formula	symmetry	case	method	remark	result	expt.
ordered CsK₀.₅Rb₀.₅As₃	Fmm2, orthorhombic	-	PET-MAD-S 1.6 (machine-learned potential)	-	V/N 37.3 Å³ per atom	-
(110) Ag2 Ba1 Sb2 surface	P4/nmm, tetragonal	4.8 Å film	r2SCAN	-	surface energy per unit area 0.57 J m⁻²	-
(10-10) platinum surface	P6₃/mmc, hexagonal	9.5 Å film	MEAM (force field)	-	surface energy per unit area 1.59 J m⁻²	Pt (Fm-3m): mean surface energy 2.28 J/m² (at the melting point)
(11-20) Ag1 F2 Ni1 surface	R-3m, rhombohedral	4.4 Å film	r2SCAN	doubtful	DOS near EF (about ±0.2 eV) 0.383 states/eV per atom; spin polarization ratio near the Fermi energy -77.43 %	-
MgSbSe2Br	C2/m	(110) surface, 11.3 Å film	HSE06	-	calculated minimum direct band gap 2.428 eV	-
Zr6C3N2	C2/m	neutral N vacancy, 33-atom cell, from the pure elements	HSE06	doubtful: it includes the strain energy of another functional's geometry	ΔEf 3.72 eV	-
L12 Ni₃Sn	Pm-3m, cubic	Rh_Sn defect, 1 in 8	r2SCAN	-	DOS near EF (about ±0.4 eV) 1.012 states/eV per atom	-
Ba4Hf3TiO12	Amm2	-	HISS	-	calculated largest energy gap near the Fermi level 5.208 eV; calculated highest occupied to lowest unoccupied eigenvalue gap 5.208 eV	-
Al1 Ta2 W1	P4/mmm, tetragonal	-	r2SCAN	-	V/N 16.8 Å³ per atom	-
(010) Cr1 N3 Zr2 surface	Immm, orthorhombic	6.7 Å film	PBEsol	-	DOS near EF (about ±0.2 eV) 0.360 states/eV per atom; spin polarization ratio near the Fermi energy -1.29 %; largest atomic spin magnetic moment 2.522 μB	-
Bi1 Cl6 Cs1 Mn1	P312, trigonal	neutral Biᵢ defect, 27-atom cell, from the pure elements	HSE06	doubtful: it includes the strain energy of another functional's geometry	ΔEf 2.07 eV	-
Bi1 Sb1 Sc2 Te6	Pm, monoclinic	free-standing 2D crystal, 1 layer	r2SCAN+rVV10	doubtful	ionisation energy 4.82 eV	-
(010) barium calcium tungstate surface	C2/m, monoclinic	8.8 Å film	HSE06	-	calculated minimum direct band gap 3.678 eV	bulk Ba2CaWO6 (I4/m): band gap 3.6 eV (powder, diffuse reflectance)
spinel Mg₂VO₄	-	P_O defect, 1 in 16	HSE06	-	DOS near EF (about ±0.4 eV) 0.001 states/eV per atom; net μ_spin per cell 3 μB; largest atomic spin magnetic moment 0.840 μB	-
CuZn3Ga	Cmcm	(010) surface, 23.0 Å film	PBEsol	-	E_vac − EF 4.25 eV	-
Co2 Pt1	-	(001)-oriented slab, about 11 Å thick	HISS	doubtful: the run may have ended in a false, metastable or unconverged electronic or spin state	E_vac − EF 4.92 eV	-
Mg5SbZn3S9	P1	close pair	HSE06	-	lattice constant a 9.127 Å; b-axis length 8.873 Å; unit-cell parameter c 11.16 Å; shortest Sb–Sb distance 2.937 Å	-
(100) Ca1 N1 Ni1 P1 surface	P4/nmm, tetragonal	7.2 Å film	r2SCAN	-	surface energy per unit area 1.42 J m⁻²	-
Cu2 Ga2 Mg1 Sr1	P-3m1, trigonal	-	PBEsol	-	DOS near EF (about ±0.2 eV) 0.387 states/eV per atom	-
(10-10) Ga2 Pt2 Sc1 Sr1 surface	P-3m1, trigonal	11.4 Å film	N12	doubtful: it includes the strain energy of another functional's geometry	surface energy per unit area 1.40 J m⁻²	-
Ni2GeO4	Fd-3m	Pb substituting for Ge, 1 in 4	PBEsol+DMFT	-	maximum long-time d-shell magnetic moment in the paramagnetic phase 1.867 μB; largest instantaneous d-shell magnetic moment 1.904 μB	-
(110) Ru3 Ti5 surface	P4/mmm, tetragonal	10.8 Å film	PBEsol	-	E_vac − EF 4.39 eV	-
Ag7Al	I4/mmm	(100) surface, 8.1 Å film	HSE06	doubtful: it includes the strain energy of another functional's geometry	surface energy per unit area 0.91 J m⁻²	-
(010) Pb4 Se4 Sn1 Te1 surface	Cm, monoclinic	6.5 Å film	HSE06	-	ionisation energy 4.75 eV	-